- α-AlF3 (R-3c): PBE+D3 calculated max. energy gap near EF 8.112 eV, calculated HOMO-LUMO energy gap ΔEHL 8.112 eV; vs expt.: band gap = 11.0 eV (approximate value)
- Li2O (Fm-3m), Na-on-Li substitution (Na_Li), 1 in 16: HSE06@PBE calculated max. energy gap near EF 6.584 eV, calculated HOMO-LUMO energy gap ΔEHL 6.584 eV; vs expt.: undoped Li2O (Fm-3m): band gap = 8.0 eV (single crystal)
- ScGa3Al2N6 (P3m1), Sn-on-Al substitution (Sn_Al) (site 2 of 2), 25% Sn: HSE03 calculated max. energy gap near EF 1.077 eV, calculated HOMO-LUMO energy gap ΔEHL 0.000 eV
- ordered ZnS0.4Se0.4Te0.2 (Imm2), Sb-on-Se substitution (Sb_Se) (site 2 of 2), 1 in 6: r²SCAN+rVV10+SOC calculated max. energy gap near EF 1.383 eV, calculated HOMO-LUMO energy gap ΔEHL 0.000 eV
- ZnSiO3 (Cm), neutral Si on the Zn site (Si_Zn) (site 2 of 2), 30-atom cell: HSE06@PBE calculated max. energy gap near EF 3.325 eV, calculated HOMO-LUMO energy gap ΔEHL 3.325 eV
- MgZn2Te3 (Pmm2), neutral Zn self-interstitial (Zn_i), 24-atom cell: HSE06@PBE (remark: doubtful) calculated max. energy gap near EF 0.913 eV
- rock-salt SrO (Fm-3m), Ag substituting for Sr, 25% Ag: HSE06 calculated max. energy gap near EF 0.888 eV, calculated HOMO-LUMO energy gap ΔEHL 0.000 eV, largest local magnetic moment (spin contribution) 0.296 Bohr magnetons; vs expt.: undoped SrO (Fm-3m): band gap = 5.8 eV
- ordered Ga0.75Al0.25As0.25Sb0.75 (R3m), neutral Sb on the As site (Sb_As), 32-atom cell: PBEsol calculated max. energy gap near EF 0.209 eV, calculated HOMO-LUMO energy gap ΔEHL 0.209 eV
- ordered LiTa0.5Nb0.5O3 (R3), neutral Li vacancy (V_Li) (site 1 of 2), 40-atom cell: PBEsol calculated max. energy gap near EF 3.356 eV, calculated HOMO-LUMO energy gap ΔEHL 0.000 eV
- ordered PbHf0.5Ti0.5O3 (P4mm), Sb-on-Pb substitution (Sb_Pb), 1 in 8: r²SCAN+rVV10 (remark: doubtful: the moment doesn't fit the electron count, so bands are partly filled on this k-mesh) calculated max. energy gap near EF 2.585 eV, calculated HOMO-LUMO energy gap ΔEHL 0.000 eV
- AlN (R3m), under +2.25% of biaxial strain in the (111) plane: HSE06 calculated max. energy gap near EF 4.364 eV, calculated HOMO-LUMO energy gap ΔEHL 4.364 eV; vs expt.: unstrained AlN (wurtzite, P63mc): band gap = 6.0 eV (300 K)
- MgCdZnO3 (P3m1), neutral Zn vacancy (V_Zn), 24-atom cell: HSE06@PBE calculated max. energy gap near EF 1.299 eV, calculated HOMO-LUMO energy gap ΔEHL 0.159 eV, net spin magnetic moment per cell 2 Bohr magnetons, largest local magnetic moment (spin contribution) 0.241 Bohr magnetons
- HfTiGe2O8 (Immm): PBE0 calculated max. energy gap near EF 3.928 eV, calculated HOMO-LUMO energy gap ΔEHL 3.928 eV
- theta-Al2O3, neutral O vacancy (V_O) (site 2 of 3), 30-atom cell: PBE calculated max. energy gap near EF 3.599 eV, calculated HOMO-LUMO energy gap ΔEHL 3.599 eV; vs expt.: undoped Al2O3 (θ, C2/m): band gap = 7.4 eV
- CrF3 (R-3c): mBJ calculated max. energy gap near EF 3.787 eV, calculated HOMO-LUMO energy gap ΔEHL 3.787 eV
- TaSbO5 (Pm): HSE06@PBE calculated max. energy gap near EF 2.997 eV, calculated HOMO-LUMO energy gap ΔEHL 2.997 eV
- ordered Zr0.75Ti0.25O2 (I-42m), neutral O vacancy (V_O) (4-fold site), 24-atom cell: PBE0 calculated max. energy gap near EF 3.105 eV, calculated HOMO-LUMO energy gap ΔEHL 2.447 eV
- ordered Hf0.75Zr0.25O2 (Amm2), neutral O vacancy (V_O) (site 5 of 6), 24-atom cell: r2SCAN calculated max. energy gap near EF 2.978 eV, calculated HOMO-LUMO energy gap ΔEHL 1.595 eV
- ordered MoS0.75Te1.25 (Cm), As-on-S substitution (As_S) (site 3 of 3), 8.33% As: r2SCAN (remark: doubtful) calculated max. energy gap near EF 0.680 eV
- PbMg2S3O12 (P63/m), neutral Mg vacancy (V_Mg), 36-atom cell: HSE06@PBE calculated max. energy gap near EF 4.521 eV, calculated HOMO-LUMO energy gap ΔEHL 2.412 eV
- phenacite-type Ge3N4, neutral H at an interstitial site (H_i), 28-atom cell: LDA calculated max. energy gap near EF 2.074 eV, calculated HOMO-LUMO energy gap ΔEHL 0.000 eV
- ordered Ga0.5Al0.5As (C2): PBE calculated max. energy gap near EF 0.931 eV, calculated HOMO-LUMO energy gap ΔEHL 0.931 eV
- demicheleite-(I) (BiSI) (Pnma), Cl substituting for S, 1 in 8: PBE+D3(BJ) calculated max. energy gap near EF 1.573 eV, calculated HOMO-LUMO energy gap ΔEHL 0.000 eV; vs expt.: undoped BiSI (Pnma): band gap = 1.63 eV (band-edge photoluminescence peak at room temperature)
- PtSe2, neutral Pt vacancy (V_Pt) in a sheet, 36-atom cell: LDA calculated max. energy gap near EF 0.395 eV, calculated HOMO-LUMO energy gap ΔEHL 0.395 eV